DFT results

According to DFT-HSE06, Ge$_3$SiO$_8$ (#145) has a calculated VBM–CBM gap of 5.74 eV.

According to optB86b-vdW, PbCN$_2$ (#166) has a net spin moment of 0.00 μB/atom.

At the optB88-vdW level, CdI2-type IrTe$_2$ shows an average volume per atom of 25.3 Å3/atom. In experiments on IrTe2 (C2), the volume is 23.77 Å³/atom (100 K, diffraction).

According to DFT-r2SCAN, LuZrCdTl$_5$ (#99) has a ρ of 11.10 g/cm3, a signed distance to the hull of all other phases (positive above) of 75 meV atom⁻¹, a crystal binding energy relative to isolated atoms of 2.75 eV per atom and a D(E$_F$) of 0.52 per eV per atom.